HSE06 run on sillimanite (Al2SiO5) (Pnma) finished: calculated least direct gap = 7.24 eV [observed: band gap 9.1 eV (single crystal, XPS valence edge plus core-level electron energy loss onset)]
r2SCAN run on NaBa₂Ag(BO₃)₂ (P2₁/c) finished: calculated least direct gap = 2.84 eV
HSE06 run on SrBiGaTiO6 (Pm) finished: calculated least direct gap = 4.54 eV
HSE06 run on HoHCl₂ (P6₃/mmc) (remark: 4f levels left out) finished: calculated least direct gap = 5.40 eV
HSE06 run on BaY₂ZrTe₆ (P-31m) finished: calculated least direct gap = 1.51 eV, calculated band gap with spin-orbit coupling = 0.91 eV
HSE06 run on HfNb₄O₈ (Cmce) finished: calculated least direct gap = 1.47 eV, density = 7.13 g/cm³
HSE06 run on Th₆Ni₅Bi₈ (I-4) finished: calculated least direct gap = 0.88 eV, calculated band gap with spin-orbit coupling = 0.45 eV
HSE06 run on Ge₄SiO₄Se₆ (I-4) finished: calculated least direct gap = 3.33 eV